Simulation summary

Ta2VB4 [Immm, #71] / optB88-vdW / density of electronic states g(E) within roughly 0.2 eV on either side of the Fermi level: 0.364 states/eV per atom
Cu2Sb-type MnAlGe [P4/nmm], +2% uniaxial strain along [001] / AM05 / density of electronic states g(E) within roughly 0.2 eV on either side of the Fermi level: 0.417 states/eV per atom / degree of spin polarisation around EF: 12.72 % / largest atomic spin magnetic moment: 2.216 μ_B; vs lab value: unstrained MnAlGe (P4/nmm): ordered moment = 1.4 μB (powder, for Mn, neutron diffraction)
TiP-type ZrAs [P63/mmc, #194] / WC / density of electronic states g(E) within roughly 0.2 eV on either side of the Fermi level: 0.322 states/eV per atom
BaCoIn3 [Pm-3m, #221] / HSE06 hybrid DFT (remark: doubtful) / density of electronic states g(E) within roughly 0.2 eV on either side of the Fermi level: 0.479 states/eV per atom